formula & symmetry & system & measured & theory & remark & result \\
\hline
Zn4MgS3Se2 & R3m, rhombohedral & +1.2% axial strain in the [1-100] direction & - & DFT-PBE & - & V/N 22.2 Å³ per atom \\
Ni4GeSi3 & Pm, monoclinic & - & - & MACE-MPA-0 (machine-learned potential) & - & V/N 12.5 Å³ per atom \\
Sn3SSeTe & P3m1, trigonal & - & - & DFT-PBEsol & - & arithmetic mean of the Voigt and Reuss shear moduli 31.55 GPa; E_VRH 79.40 GPa; elastic constant C11 96.69 GPa; elastic constant C12 29.62 GPa; elastic constant C13 41.59 GPa; elastic constant C33 75.04 GPa \\
wurtzite AlN & P63mc & -0.8% biaxial strain in the (0001) plane & unstrained AlN (P63mc): volume 10.43 Å³/atom (diffraction) & MEAM (force field) & - & V/N 10.4 Å³ per atom \\
Si2GeN4 & P21/m, monoclinic & -1% axial strain in the [010] direction & - & PET-OMAD-S+D3(BJ) (machine-learned potential) & - & lowest optical-branch frequency at the BZ center (negative for an imaginary mode) 129.3 cm⁻¹ \\
SnSi3 & R3m, rhombohedral & - & - & RPBE & - & lowest optical-branch frequency at the BZ center (negative for an imaginary mode) 82.64 cm⁻¹ \\
Ti2HfPb3O9 & Cmmm, orthorhombic & - & - & SevenNet-l3i5 (machine-learned potential) & without LO-TO splitting & highest optical phonon frequency at Γ 769 cm⁻¹ \\
cubic perovskite calcium zirconium oxide & - & cell parameters taken from SrZrO3 & - & DFT-PBE & - & mean nearest-neighbour (NN) spacing 2.255 Å; average Ca-site bond length (12 nearest neighbors) 2.945 Å \\
tetradymite-type Sb2SeTe2 & R-3m, rhombohedral & -1.5% axial strain in the [11-20] direction & unstrained Sb2SeTe2 (R-3m): volume 30.32 Å³/atom (302 K, diffraction) & PBE+D3(BJ) & - & V/N 29.5 Å³ per atom \\
ZnMg3S4 & Pm-3m, cubic & (001) biaxial strain, ε_∥ = -2.25%, ε_⊥ = 0 & - & DFT-PBE & doubtful & lowest optical-branch frequency at the BZ center (negative for an imaginary mode) -33.73 cm⁻¹ \\
LaCuPb & P63/mmc & - & - & DFT-PBEsol & - & cell length a 4.622 Å; unit-cell edge length c 8.032 Å; density 9.156 g/cm³; mean nearest-neighbour (NN) spacing 2.892 Å \\
ZnMg3O4 & Imm2, orthorhombic & - & - & rSCAN & - & hole conductivity effective mass (directional harmonic mean) 1.999 m_0 \\
w-BN & P63mc & - & BN (hexagonal (h-BN), P63/mmc): smallest direct gap 6.4 eV (film, 300 K, photocurrent spectroscopy) & DFT-r2SCAN & - & calculated smallest direct gap 8.989 eV \\
Ti5NbHf2Si8 & Pmm2, orthorhombic & (010) biaxial strain, ε = -2.4% & - & MACE-MPA-0 (machine-learned potential) & - & energy difference ΔE with respect to the unstrained lattice 5.880 meV atom⁻¹; ⟨σ_∥⟩ (tension positive) -2.608 GPa \\
Bi2Sb2S3Te3 & C2/m, monoclinic & - & - & PBE+D3(BJ) & - & formation energy -0.26 eV/atom \\
alpha-arsenic & - & - & - & DFT-PBE & - & highest Γ-point phonon frequency of the simulation cell 245.4 cm⁻¹ \\
Sb4PO4Cl & C2/m, monoclinic & - & - & SevenNet-l3i5 (machine-learned potential) & - & V/N 17.8 Å³ per atom \\
Sr3Ir2S7 & C2/m & - & - & DFT-PBEsol & - & cell length a 6.307 Å; lattice constant b 6.368 Å; unit-cell edge length c 12.81 Å; density 5.786 g/cm³; mean nearest-neighbour (NN) spacing 2.515 Å; β angle of the conventional unit cell 103.5 ° \\
Cd4MgO5 & I-4m2, tetragonal & - & - & PET-OMat-S (machine-learned potential) & without LO-TO splitting & highest optical phonon frequency at Γ 498 cm⁻¹ \\
PtVSi & F-43m, cubic & - & - & SevenNet-l3i5 (machine-learned potential) & - & formation energy -0.46 eV/atom \\
Ti7HfSi8 & Pm, monoclinic & - & - & DFT-r2SCAN & - & cell length a 5.027 Å; lattice constant b 3.646 Å; unit-cell edge length c 13.12 Å; density 5.096 g/cm³; mean nearest-neighbour (NN) spacing 2.488 Å; β angle of the conventional unit cell 90.25 ° \\
TiSnBa2O6 & P4/mmm, tetragonal & (001) biaxial strain, ε_∥ = -3%, ε_⊥ = 0 & - & DFT-PBE & - & mean nearest-neighbour (NN) spacing 2.154 Å; minimum distance from Ba to its nearest neighbors 2.819 Å; first-shell Ba bond distance (max.) 2.905 Å \\
SnSi5C4Ge2 & P3m1, trigonal & - & - & DFT-PBE & - & average DOS within approximately ±0.4 eV of the Fermi level 0.165 states/eV per atom \\
WSSe & - & nanosheet & - & DFT-r2SCAN & doubtful & valence band maximum below the vacuum level 5.98 eV \\